Simulation summary

We ran DFT (r2SCAN) on Ti16NbRu15 (Fm-3m) and found that its mean atomic volume is 15 Å^3/atom.
Experiment gives FeO (R-3m) a volume of 10.07 Å³/atom (8 K, diffraction). When iron(II) oxide (FeO) (P-1) is calculated with r2SCAN+U+rVV10, the mean atomic volume is 10 Å^3/atom.
We ran DFT (r2SCAN) on HfPtSn (F-43m) and found that its bulk modulus is 153 GPa.
When HfAl4C4 (P-3m1) (temperature: 300) is calculated with Boltzmann equation in PET-MAD, on a structure that the potential relaxed and DFT didn't (remark: without scattering by electrons), the κ_lat along the b axis at room temperature from the phonon Boltzmann equation with a machine-learned potential is 32.55 W/(m·K) and the κL along c at room temperature (MLIP-BTE) is 7.49 W/(m·K).
When Co2Pt3Ga (Immm) is calculated with DFT (r2SCAN), the maximum local magnetic moment is 2.20 μ_B, the saturation magnetization is 0.66 T, the spin polarization ratio at the Fermi energy (absolute value) is 40 % and the energy advantage of parallel spin alignment over the best alternative arrangement is 46.4 meV per magnetic atom.
When TiRuO3 (R-3) is calculated with r2SCAN+U+rVV10, the bulk modulus is 243 GPa.
When the (100) surface of NbMo7 (P4/mmm) is calculated with DFT (r2SCAN) (remark: on the NbMo3 side of (100), O next to Mo and Nb, H to Mo), the r²SCAN barrier height ΔE‡ for dissociating adsorbed H2O is 0.44 eV and the DFT-r2SCAN transition-state energy for bond cleavage in H2O is -0.39 eV.
When Sc7TiP8 (Fm-3m) is calculated with DFT (r2SCAN), the shear modulus is 74 GPa and the elastic modulus (E) is 180 GPa.
We ran rev-vdW-DF2 on CsZr3Te2 (Cmcm) and found that its net spin moment is 0.0 Bohr magnetons per atom.
When rubidium dichromate (Rb2Cr2O7) (C2/c) is calculated with hybrid DFT (HSE06), the calculated direct band gap is 4.32 eV.
We ran the study of a defect (r2SCAN, against HSE06's band edges) on the H interstitial in AlWO4F (C2/c) and found that its defect formation energy (DFE) with EF at the center of the band gap, under defect-favoring growth conditions is 0.58 eV.
We ran r2SCAN+rVV10 on K3Bi3HfS8 (R-3m) and found that its bulk modulus is 47 GPa.
We ran r2SCAN+rVV10 on Ba3P6O6N8 (P-3) and found that its calculated density is 4.50 g/cm^3, its signed distance to the hull of all other phases (positive above) is -78 meV/atom and its cohesive energy of the solid is 5.48 eV per atom.
We ran DFT (r2SCAN) on RhIrB2 (Pmma) and found that its enthalpy of formation is -0.3 eV per atom.
Experimentally, WO3 (P21/c) has a bulk modulus of 27 GPa. We ran r2SCAN+rVV10 on tungsten(VI) oxide (WO3) (Pnma) and found that its bulk modulus is 78 GPa.
When Ta3Ag (C2/m) is calculated with DFT (r2SCAN), the net spin moment is 0.0 Bohr magnetons per atom.
We ran r2SCAN+U on the (111) face of cobaltic oxide (Co2O3) (Pbcn) (spin-paired calculation) and found that its E_surf is 2.6 J/m^2.
When Zn15Hf16RuO48(110) surface (P1) is calculated with DFT (r2SCAN) (remark: may be polar), the E_surf is 1.6 J/m^2.
We ran the study of a defect (r2SCAN+rVV10, against HSE06's band edges) on interstitial H in Mg4TeSe3 (Pm-3m) and found that its defect formation energy (DFE) with EF at the center of the band gap, under defect-favoring growth conditions is 1.59 eV.
We ran r2SCAN+rVV10 on MgCdTe2 (P-4m2) and found that its enthalpy of formation is -0.8 eV per atom.
When stillwellite-type barium borophosphate is calculated with DFT (r2SCAN), the net spin moment is 0.0 Bohr magnetons per atom.
We ran DFT (r2SCAN) on GaVO4 (C2/m) and found that its mean surface energy of the equilibrium morphology is 0.40 J/m^2, its proportion of the equilibrium particle surface occupied by the dominant facet type is 66 %, its flatness of the equilibrium crystal habit is 3.65, its elongation of the equilibrium morphology is 1.02, its particle sphericity from the Wulff construction is 0.67 and its E_f of a 5 nm nanoparticle is -2.239 eV per atom.
We ran DFT (r2SCAN) on WPt3 (Cm) and found that its mean atomic volume is 15 Å^3/atom.
When CuCo3Si4O10Cl3 (Cm) is calculated with r2SCAN+U+rVV10, the calculated energy band gap is 0.8 eV.